Compound; Symmetry; Method; Remark; Computed band gap [eV]; observed
TmOI; P4/nmm; hybrid DFT (HSE06); 4f levels left out; 4.3; -
scheelite-type silver pertechnetate; -; hybrid DFT (HSE06); -; 2.5; -
BiKTl2; No. 225; r2SCAN+rVV10; -; 0.0; -
BaPdSb3; Pm-3m; DFT (PBEsol); -; 0.0; -
HgNa2S2; No. 58; hybrid DFT (HSE06); -; 2.8; -
Ac2BaTe4; No. 122; hybrid DFT (HSE06); -; 2.2; -
K2O2; Cmce; hybrid DFT (HSE06); -; 4.1; -
manganese selenophosphate; No. 148; hybrid DFT (HSE06); -; 2.4; band gap 2.5 eV
BePO2N; Cc; hybrid DFT (HSE06); -; 8.0; -
Be2F6LiNa; No. 61; hybrid DFT (HSE06); -; 10.1; -
INaTl; No. 129; r2SCAN+rVV10; -; 0.0; -
beryllium dihydride; No. 122; hybrid DFT (HSE06); -; 5.9; -